Computed values

[r2SCAN] Ti2PbBaO6 in #99: G-modulus = 56 GPa, elastic modulus (E) = 138 GPa
[r2SCAN] SnRu4Zr3Te2 in #156: G-modulus = 78 GPa, elastic modulus (E) = 201 GPa
[r2SCAN] IrNi9Zr2 in #115: G-modulus = 105 GPa, elastic modulus (E) = 270 GPa
[PBE] DyPdGa2 in Cmcm: G-modulus = 48.1 GPa, elastic modulus (E) = 124 GPa
[r2SCAN+U] VTa2Cs2O8 in #100: G-modulus = 48 GPa, elastic modulus (E) = 125 GPa
[r2SCAN] VSi2 in I4/mmm: G-modulus = 137 GPa, elastic modulus (E) = 330 GPa [observed: VSi2 (P6222): shear modulus = 142 GPa, Young's modulus = 342.6 GPa (single crystal, Hill average of measured single-crystal elastic constants)]
[r2SCAN] YbEuPCl in #164: G-modulus = 23.6 GPa, elastic modulus (E) = 59 GPa
[r2SCAN] MoBa3B2O9 in #1: G-modulus = 21 GPa, elastic modulus (E) = 54 GPa